NiCo2HfO6 (R3), +2.4% biaxial strain in the (0001) plane by AM05 → total magnetic moment per atom 0.20 μB per atom
trigonal GaAlPAs (P3m1) by GW (G0W0@PBE) → calculated band-gap energy 1.71 eV
Ag4Au5Zn (P2/m) by r²SCAN → Debye temperature (elastic) 164.4 K
tetragonal V4NbGa3 intermetallic (I4/mmm) by GGA-PBEsol → mean atomic volume 14.0 Å³ per atom
orthorhombic yttrium aluminum carbide YAlC (Cmcm) by rMS-RPBEl → DOS within ~0.2 eV of E_F 0.130 states/eV per atom
triclinic NaC9H7O7 (P-1), uniaxially strained by -0.5% along [001] by DD-r2SCANH → calculated band-gap energy 6.17 eV
monoclinic SnGeSSe3 (P21/m), under biaxial strain of +4.5% in the (100) plane by optPBE-vdW → strain energy 32.06 meV/atom, ⟨σ_∥⟩ (tension positive) 3.959 GPa
tetragonal TaNb intermetallic (P4/mmm) by r²SCAN → DOS within ~0.4 eV of E_F 1.361 states/eV per atom, ΔE vs. Fd-3m order 0.040 meV/atom
orthorhombic NbW intermetallic (Amm2), uniaxially strained by +1.6% along [001] by optB88-vdW → DOS within ~0.2 eV of E_F 0.618 states/eV per atom
wolframite-type GaTaO4 (P2/c), +3% equibiaxial strain in (001), other strain components zero by HSE → calculated band-gap energy 5.02 eV [expt.: unstrained GaTaO4 (P2/c): band gap = 4.61 eV (powder, diffuse reflectance)]
cubic manganese iron rhodium germanide MnFeRhGe (F-43m), -2.4% equibiaxial strain in (111), other strain components zero by HISS (remark: doubtful: the run may have ended in a false, metastable or unconverged electronic or spin state) → total magnetic moment per atom 1.34 μB per atom
cubic Nb2TaMo intermetallic (Fm-3m) by MS1 → DOS within ~0.2 eV of E_F 1.063 states/eV per atom, mean Fermi velocity ⟨v_F⟩ 6.031 10⁵ m/s
orthorhombic Nd2Co2Al intermetallic (Immm) by PBEsol+DMFT → largest persistent d-electron local moment in the paramagnet 0.168 μ_B, maximum instantaneous local moment of a d shell 1.432 μ_B, effective mass enhancement 1.264
tetragonal neodymium copper oxide Nd2CuO4 (I4/mmm), under 3 GPa pressure by PBEsol+DMFT (remark: 4f levels left out) → calculated band-gap energy 0.00 eV
MnIrCoPb (F-43m), on the lattice of MnIrCoGe by HSE12s → DOS within ~0.2 eV of E_F 0.289 states/eV per atom, spin polarisation in the vicinity of the Fermi level 1.48 %, largest single-site spin moment (m_max) 4.116 μ_B
tetragonal iron platinum palladium arsenide FePt4PdAs (P4/mmm) by SevenNet-0 (machine-learned potential) → bulk modulus K 182 GPa